DFT results

At the DFT-PBEsol level, TaAlO4 (No. 7) shows a density ρ of 7.749 g cm⁻³, a nearest-neighbor distance averaged over all atoms of 1.870 Å, an a of 4.762 Å, a unit cell dimension b of 4.761 Å, a c of 5.172 Å and a β angle of the conventional unit cell of 96.34 °. In the lab, TaAlO4 (alumotantite, Pbcn) shows a density of 7.47 g/cm³.

At the MACE-MPA-0 (machine-learned potential) level, Cd6S2Se3Te (No. 156) shows a compression modulus of 40 GPa.

According to DFT-PBEsol, Sc3InO6 (No. 8) has an effective mass of electrons of 0.64 m_0.

At the DFT-PBEsol level, TaNbO5 (P2/m) (at 20 GPa) shows an effective mass of electrons of 0.96 m_0.

At the GFN1-xTB (tight binding) level, WSSe (No. 164) shows a compression modulus of 57 GPa.

At the EAM (force field) level, PdPtNi2 (R-3m) shows an elastic stiffness coefficient c44 of 50.37 GPa, a Poisson's ratio (Voigt–Reuss–Hill average) of 0.357, a polycrystalline P-wave velocity of 4.325 km/s, a shear sound speed (polycrystalline) of 2.036 km/s and a θD from the mean sound velocity of 291.1 K.

According to DFT-PBE, WRuAl3 (I4mm) has an a of 3.123 Å, a c of 14.94 Å, a density ρ of 8.339 g cm⁻³ and a nearest-neighbor distance averaged over all atoms of 2.618 Å.

According to DFT-r2SCAN, Al7Cu2Ru5 (No. 123) (under biaxial strain of +1.6% in the (001) plane) has a mean biaxial stress (tension positive) of 5.492 GPa.

At the DFT-PBE level, 3C-SiC (No. 216) (at 10 GPa) shows a V/N of 10.1 A^3/atom. Experimentally, SiC (F-43m) at ambient pressure has a volume of 10.35 Å³/atom (diffraction).

At the MACE-MPA-0 (machine-learned potential) level, Ni3Fe (I4/mmm) (+1.5% uniaxial strain along [110], other dimensions held) shows an energy relative to the unstrained structure of 2.674 meV/atom and an applied uniaxial stress (σ > 0 for tension) of 4.978 GPa.

According to DFT-PBEsol, rock-salt ZrC (No. 225) has an elastic stiffness coefficient c44 of 156.7 GPa, a Poisson's ratio (Voigt–Reuss–Hill average) of 0.207, a polycrystalline P-wave velocity of 8.323 km/s, a shear sound speed (polycrystalline) of 5.059 km/s and a θD from the mean sound velocity of 713.4 K. As measured, it has a C44 of 159.3 GPa (rock salt, single crystal), a Poisson's ratio of 0.196 (cubic, 293 K, polycrystal average from single-crystal data), a longitudinal speed of sound of 8.24 km/s (298 K) and a Debye temperature of 587 K (diffraction).

According to rSCAN, antiperovskite Sc3BPb (+4.5% shear, axes [110] and [001]) has a calculated Eg of 0.00 eV.

According to DFT-PBE, AlB2-type ScB2 (No. 191) (uniaxially strained by -1% along [1-100]) has an electronic density of states near the Fermi level (within about 0.2 eV) of 0.304 states/eV per atom, an avg. Fermi velocity vF of 6.047 10⁵ m/s, an energy relative to the unstrained structure of 1.616 meV/atom and an applied uniaxial stress (σ > 0 for tension) of -5.082 GPa.

At the DFT-PBE level, a nanosheet of SnVSe4 (uniaxial ε = +2% along the shortest lattice translation) shows a magnetic moment per atom of 0.14 μB/atom.

According to DFT-PBEsol, matlockite (PbFCl) (No. 129) (under biaxial strain of -2.25% in the (001) plane) (remark: without LO-TO splitting) has an ω_max(Γ) of 291 cm-1.

At the DFT-PBE level, Mo6GaAs (Pm-3) (-2% biaxial strain in the (001) plane) shows a density ρ of 10.06 g cm⁻³, a nearest-neighbor distance averaged over all atoms of 2.522 Å, a shortest Mo–X distance (X in the first shell) of 2.425 Å, a longest Mo–X distance (X = first-shell neighbor) of 3.049 Å and a strain along the (001) plane normal of 1.484 %.

At the SevenNet-0 (machine-learned potential) level, AlGa2As3 (No. 20) shows a compression modulus of 61 GPa.

At the PW91 level, AlZr3Hf2 (No. 155) shows a calculated Eg of 0.00 eV.

At the RPBE level, BaIn2P2 (P63/mmc) shows an enthalpy of formation of -0.63 eV atom⁻¹.

At the DFT-PBE level, Lu3GaO6 (No. 8) shows a lowest zone-center optical phonon frequency (negative if imaginary) of 55.77 cm-1.

According to DFT-r2SCAN, Pd3Ag3Sn2 (Pmm2) (-2.4% biaxial strain in the (100) plane) has a longest Ag–X distance (X = first-shell neighbor) of 2.984 Å and a strain along the (100) plane normal of 2.561 %.

At the DFT (LDA) level, InLiO2 (No. 141) shows an effective mass of electrons of 0.31 m_0.

At the DFT-PBE level, galena (PbS) (at 3 GPa) shows a V/N of 25.7 A^3/atom. Experimentally, PbS (Fm-3m) at ambient pressure has a volume of 25.98 Å³/atom (200 K, diffraction).

According to DFT-PBEsol, WRuO5 (No. 129) has a V/N of 20.7 A^3/atom.

According to DFT-r2SCAN, PbSiCl6 (P312) (+1.5% shear strain between [11-20] and [0001]) has an effective mass of electrons of 1.32 m_0.

According to DFT-PBEsol, α-quartz SiO2 (No. 154) (under biaxial strain of +2.4% in the (0001) plane) has a V/N of 13.5 A^3/atom. Experiment gives unstrained SiO2 (P3121) a volume of 12.56 Å³/atom (diffraction).

According to DFT-PBE, ZrSiO4 (No. 44) has a V/N of 24.4 A^3/atom. Measurements on ZrSiO4 (I41/amd) find a volume of 10.94 Å³/atom (diffraction).

At the SevenNet-0+D3(BJ) (machine-learned potential) level, PbGeO3 (Pm-3m) (+1% uniaxial strain along [001]) shows a V/N of 11.6 A^3/atom. In the lab, unstrained PbGeO3 (R-3) shows a volume of 17.08 Å³/atom (293 K, diffraction).

According to WC, InScN2 (No. 123) has a calculated Eg of 0.32 eV.

According to DFT-PBE, BiTaS5 (No. 6) (remark: doubtful) has a calculated Eg^dir of 0.191 eV.

According to PBE+D3(BJ), ReNb3S4Se4 (No. 156) (at 4 GPa) has an a of 3.284 Å, a c of 23.39 Å, a density ρ of 6.911 g cm⁻³, a nearest-neighbor distance averaged over all atoms of 2.480 Å and a Nb-site bond length averaged over the 6 nearest neighbours of 2.505 Å.

At the DFT-PBEsol level, wurtzite SiGe (No. 186) shows a hole eff. mass (directional harmonic avg.) of 0.171 m_0.